Computed values

1. ScAl2N3 (P3m1), -1% biaxial strain in the (0001) plane: AM05 theoretical band gap 2.89 eV
2. Li2TiO3 (C2/c, monoclinic), (001)-plane biaxial strain: -0.8%: PBE electron effective mass 1.01 electron masses
3. Hf3VO8 (Amm2, orthorhombic): PBE density 9.091 g/cm³, mean distance to the nearest neighbour 1.998 Å, lattice constant a 3.517 Å, lattice constant b 7.105 Å, lattice constant c 10.44 Å, mean distance from the V site to its 4 nearest neighbours 1.949 Å
4. SnSiGe2 (Pm), Pm order with 44% unlike pairs: GFN1-xTB (tight binding) volume 25.4 Å³ per atom
5. altaite (PbTe): LDA (remark: without LO-TO splitting) highest zone-center phonon 51 cm⁻¹; vs experiment: highest zone-centre phonon = 25.81 cm⁻¹ (rocksalt, single crystal, 100 K, inelastic neutron scattering)
6. K2PdCl4 (P4/mmm): PBEsol volume 28.5 Å³ per atom; vs experiment: volume = 28.77 Å³/atom (diffraction)
7. Mn2HgSn (Pmmm), +1.5% biaxial strain in the (100) plane: LDA magnetic moment 0.00 μB per atom
8. Tl2ZnSnS4 (C2/m): MACE-MPA-0 (machine-learned potential) volume 24.2 Å³ per atom
9. NaAu4Sb2 (R-3m, rhombohedral): r2SCAN theoretical band gap 0.00 eV
10. Zr2CrSi6 (C222): PBE formation energy -0.39 eV per atom
11. RuNiGe2 (Pmc21, orthorhombic): RPBE (remark: doubtful: it includes the strain energy of another functional's geometry) formation energy -0.10 eV per atom
12. Al5Sb3As2 (I-4m2): LAK theoretical smallest direct gap 1.638 eV
13. cubic BaZrO3: PBEsol (remark: doubtful: it includes the strain energy of another functional's geometry) formation energy -3.42 eV per atom; vs experiment: formation enthalpy = -423.2 kcal/mol, or -3.67 eV/atom (298 K)
14. Pd2CuSn (Pmm2, orthorhombic): vdW-DF-cx theoretical band gap 0.00 eV
15. IrNiGeSi (Pmn21), +4.5% shear strain between [010] and [001]: PBEsol mean distance to the nearest neighbour 2.378 Å, shortest distance from Ge to its first shell of neighbours 2.370 Å, longest distance from Ge to its first shell of neighbours 2.829 Å
16. LuInGa2O6 (Cm, monoclinic): PBE theoretical smallest direct gap 2.030 eV
17. La6ZnInC2 (P4/mmm, tetragonal): PBEsol volume 27.2 Å³ per atom
18. Hf3Zr4N7 (Immm, orthorhombic): PET-MAD-S 1.6 (machine-learned potential) shear modulus (Hill average) 131.1 GPa, Young's modulus (Hill average) 326.6 GPa, Poisson's ratio (Hill average) 0.246, longitudinal speed of sound in a polycrystal 6.264 km/s, transverse speed of sound in a polycrystal 3.636 km/s, elastic Debye temperature 525.5 K
19. HfTaTi2Si4 (Pmmm, orthorhombic): PBE (remark: doubtful: it includes the strain energy of another functional's geometry) formation energy -0.43 eV per atom
20. A-site-ordered perovskite CaCu3Ru4O12: SCAN magnetic moment 0.06 μB per atom
21. cinnabar-type HgTe, (0001)-plane biaxial strain: +1%: PBE lowest optical phonon at the zone centre (negative if imaginary) 17.57 cm⁻¹
22. ordered Hf0.25Ti0.75O2 (P2/m, monoclinic): SevenNet-0 (machine-learned potential) volume 11.2 Å³ per atom
23. Ba2HfO4 (I4/mmm, tetragonal): PBEsol volume 16.4 Å³ per atom
24. ferroelectric orthorhombic ZrO2, uniaxial [001] strain of +1.2%: PET-OMAD-S (machine-learned potential) energy relative to the unstrained cell 1.602 meV/atom, uniaxial stress, positive in tension 3.839 GPa